| Formula | Space group | Case | experiment | Method | Volume [Å³/atom] |
|---|---|---|---|---|---|
| Cs4Tl4Te4SeS | P-1 | -2.25% biaxial strain in the (001) plane | - | GAM | 46.5 |
| Pt8Cu | I4/mmm | - | - | GFN1-xTB (tight binding) | 16.9 |
| AuAl2S3I | Cm | - | - | HSE06 | 24.3 |
| rhombohedral Sc₄CoCu₂Ga | R-3m | +2.4% equibiaxial strain in (10-10) | - | PET-OMat-S (machine-learned potential) | 17.6 |
| Na2ScSbSe2S2 | P2/m | - | - | PBEsol | 22.5 |
| orthorhombic NbOBr₃ | Aem2 | - | - | HSE06+D3 | 35.6 |
| rhombohedral ScTiP₂ | R-3m | - | - | N12 | 15.7 |
| B2Al5As4Bi3 | R3m | at 2 GPa | - | PBEsol | 22.9 |
| tetragonal SrNiMnGe₂ | I-4m2 | -1.5% equibiaxial strain in (110) | - | MACE-MPA-0 (machine-learned potential) | 18.4 |
| trigonal NbPtSTe₃ | P3m1 | - | - | r²SCAN+rVV10 | 25.8 |
| cubic Cs₂RbCrF₆ | Fm-3m | - | - | LDA+U | 17.8 |
| orthorhombic YAlO₃ | Pnma | +2% equibiaxial strain in (100) | unstrained YAlO3 (P63/mmc): volume 12.34 Å³/atom (diffraction) | PET-OMat-S (machine-learned potential) | 10.7 |